Computed values

monoclinic ordered Hf0.25Zr0.25Ti0.5O2 (space group Pm) / GLLB-SC / calculated energy gap 5.1 eV
3R-tungsten disulfide, 2D sheet, number of layers: 1 / hybrid DFT (HSE06) / calculated energy gap 2.4 eV [observed: WS2 (R3m): optical gap 2.02 eV (film, 1 layer, photoluminescence band centre)]
orthorhombic MgCdZnS3 (space group C2221) / HSE06@PBE / calculated energy gap 3.2 eV
Th3Co3SnPb2 (space group Amm2) / DFT (PBEsol) / calculated energy gap 0.0 eV
hcp Mg (space group P63/mmc) / PBE+D3(BJ) / calculated energy gap 0.0 eV [observed: band gap 0 eV (hex, a metal, no gap)]
GaAlSb2 (space group P3m1), (11-20) surface, 6.6 Å film / PBE0@PBE / calculated energy gap 1.6 eV
rhombohedral Ti2CN (space group R-3m), (10-10) slab, film thickness 5.2 Å / r²SCAN+rVV10 / calculated energy gap 0.0 eV
Pt4SeS3Te4, sheet / HSE06@PBE / calculated energy gap 1.4 eV
Sr2GaTaO6 (space group I4/m), (100) surface, 11.1 Å film / DFT (PBE) / calculated energy gap 3.3 eV
wurtzite zinc telluride / DFT (PBE) / calculated energy gap 1.1 eV [observed: ZnTe (P63mc): band gap 2.3 eV (nanostructure, micro-photoluminescence of single nanowires at room temperature)]
Hf2SSe3 (space group P-3m1), sheet, 1 layer / vdW-DF-cx / calculated energy gap 0.7 eV [observed: bulk Hf2SSe3 (alloy, P-3m1): band gap 1.35 eV (300 K, optical absorption edge)]
monoclinic ordered In0.75Al0.25P (space group Cm), (010) slab, film thickness 8.3 Å / r²SCAN+rVV10 / calculated energy gap 1.7 eV [observed: In0.75Al0.25P (alloy, P63mc): band gap 2.05 eV (nanostructure, 300 K, cathodoluminescence)]
stishovite (silica) (space group P42/mnm) / PBE0@PBE / calculated energy gap 7.9 eV [observed: optical gap 8.75 eV (single crystal, 290 K, optical absorption threshold)]
orthorhombic BiSbS2I2 (space group Pmc21) / PBE+D3(BJ) / calculated energy gap 1.6 eV
RuCoNi3Al5 (space group Amm2) / DFT (PBE) / calculated energy gap 0.0 eV
body-centered cubic lithium / DFT (PBEsol) / calculated energy gap 0.0 eV [observed: band gap 0 eV (bcc, a metal, no gap)]
wurtzite cadmium selenide (space group P63mc), (11-20) slab, film thickness 6.5 Å / HSE06@PBE / calculated energy gap 2.6 eV [observed: bulk CdSe (hexagonal, P63mc): band gap 1.7 eV]
rhombohedral BiSbSeTe2 (space group R3m), 2D sheet, 3-layer-thick film / HSEsol / calculated energy gap 0.5 eV
wurtzite cadmium telluride, (10-10) slab, film thickness 11.9 Å / HSE06@PBE / calculated energy gap 2.0 eV [observed: CdTe (wurtzite, P63mc): band gap 1.53 eV (nanostructure, micro-photoluminescence)]
skippenite (Bi2Se2Te) (space group R-3m) / LDA (VWN) / calculated energy gap 0.4 eV [observed: Bi2Se2Te (alloy, R-3m): band gap 0.25 eV (ARPES at 10-80 K)]
wurtzite AlAs (space group P63mc), (10-10) surface, 3.4 Å film / hybrid DFT (HSE06) / calculated energy gap 3.3 eV [observed: bulk AlAs (F-43m): band gap 2.2 eV (0 K)]
monoclinic ordered BiSbSe0.5Te2.5 (space group C2/m), 2D sheet, number of layers: 1 / rev-vdW-DF2 / calculated energy gap 0.7 eV
Ga3Te2S, 2D sheet / HSE06@PBE / calculated energy gap 2.4 eV
AlInCO (space group P3m1) / hybrid DFT (HSE06) / calculated energy gap 0.0 eV
monoclinic RuNiSi2 (space group P21), (100) slab, film thickness 13.7 Å / hybrid DFT (HSE06) / calculated energy gap 0.0 eV
trigonal ordered AlP0.5As0.5 (space group P3m1) / hybrid DFT (HSE06) / calculated energy gap 2.4 eV
monoclinic ordered Ga0.6Al0.4P0.2Sb0.6As0.2 (space group Cm) / DFT (PBEsol) / calculated energy gap 0.4 eV
bcc molybdenum, (111) slab, film thickness 6.3 Å / SCAN / calculated energy gap 0.0 eV [observed: bulk Mo (Im-3m): band gap 0 eV (a metal, no gap)]
orthorhombic TiAl2 (space group Cmmm), (100) slab, film thickness 5.9 Å / DFT (LDA) / calculated energy gap 0.0 eV
ferroelectric lithium niobate, (11-20) slab, film thickness 5.1 Å / HSE06@PBE / calculated energy gap 5.5 eV [observed: bulk LiNbO3 (trigonal, R3c): band gap 4.0 eV]
trigonal calcium nitride hydride (Ca2NH) (space group P-3m1), (11-20) slab, film thickness 7.0 Å / hybrid DFT (HSE06) / calculated energy gap 1.4 eV
monoclinic scandium aluminate (ScAlO3) (space group C2/m) / r²SCAN0 / calculated energy gap 7.4 eV